Simulation summary

DFT-HSE06 predicts that WFePt₂ (space group No. 123) (remark: doubtful: it includes the strain energy of another functional's geometry) has a formation energy of -0.40 eV per atom. MS2 predicts that a 2D sheet of ilmenite-type SnTiO₃ (1 ML) (remark: doubtful: it includes the strain energy of another functional's geometry) has a formation energy of -2.49 eV per atom. DFT-HSE06 gives CrIn2S4 (space group Imma) (remark: doubtful: it includes the strain energy of another functional's geometry) a formation energy of -0.72 eV per atom. PET-OMat-S (machine-learned potential) predicts that Co₄Ni₃ (space group No. 176) has a formation energy of 0.00 eV per atom. r²SCAN+D3(BJ)-ATM predicts that alpha-SrSiO₃ (space group No. 15) (remark: doubtful: it includes the strain energy of another functional's geometry) has a formation energy of -3.30 eV per atom. In the lab, it shows a formation enthalpy of -1633.9 kJ/mol (298 K). OFR2 predicts that NbMoCr3C2 (space group Cm) has a formation energy of -0.16 eV per atom. DFT-r2SCAN predicts that MgNbRuAl (space group No. 216) has a formation energy of -0.38 eV per atom. WC gives Cs₂RbScF₆ (space group No. 225) (remark: doubtful: it includes the strain energy of another functional's geometry) a formation energy of -3.30 eV per atom. DFT-PBEsol gives Sc6GeSe2S3 (space group C2/m) a formation energy of -1.74 eV per atom. DFT-PBEsol predicts that SrNi₃ (space group No. 166) has a formation energy of 0.00 eV per atom. DFT-r2SCAN predicts that Yb₅Si₃ (space group No. 193) (remark: doubtful) has a formation energy of -0.60 eV per atom. Experiment gives Yb5Si3 (P63/mcm) a formation enthalpy of -386.4 kJ/mol, or -0.5006 eV/atom (298 K, Knudsen effusion mass spectrometry and weight loss). BEEF-vdW predicts that RuAgCu₂ (space group No. 156) (remark: doubtful: it includes the strain energy of another functional's geometry) has a formation energy of 0.31 eV per atom. DFT-HSE06 predicts that BaCuSi (space group No. 129) (remark: doubtful: it includes the strain energy of another functional's geometry) has a formation energy of -0.27 eV per atom. DFT-HSE06 gives Mo₃Co₃Al₂ (space group No. 155) (remark: doubtful: it includes the strain energy of another functional's geometry) a formation energy of 0.26 eV per atom. DFT-HSE06 predicts that Mg₃ZnGe₂O₈ (space group No. 166) (remark: doubtful: it includes the strain energy of another functional's geometry) has a formation energy of -2.26 eV per atom. DFT-HSE06 predicts that TaNb₂W₂Mo (space group No. 38) (remark: doubtful: it includes the strain energy of another functional's geometry) has a formation energy of -0.08 eV per atom.